[rigid-ion Morse (force field)] rutile O2Sn in No. 136, +1.5% strain along the [100] axis, no transverse cell relaxation: lowest ω_opt(Γ) (< 0 if imaginary) = 169.8 cm^-1
[DFT (PBE)] HgSe in No. 154 (remark: doubtful): average volume per atom = 29.9 Å³/atom; vs lab value: HgSe (F-43m): volume = 28.15 Å³/atom (diffraction)
[DFT (PBE)] Ba3Bi3Mg2 in No. 115, at 4.5 GPa: volume change = -16.52 %
[revTPSS] FeOCl in P2/c, +1% uniaxial strain along [100]: net spin moment = 0.00 Bohr magnetons per atom
[DFT (PBEsol)] PdPt3Ni4Si8 in Pm, at 20 GPa: DOS within ~0.4 eV of E_F = 0.254 states/eV per atom
[DFT (PBE)] Cd2HgS3 in No. 156: calculated E_gap = 0.35 eV
[PET-MAD-S 1.6+D3(BJ) (machine-learned potential)] AlBN2 in No. 44, uniaxial [010] strain of -0.8%: average volume per atom = 9.8 Å³/atom
[PBE+U] B3FMn5O9 in No. 8: net spin moment = 0.28 Bohr magnetons per atom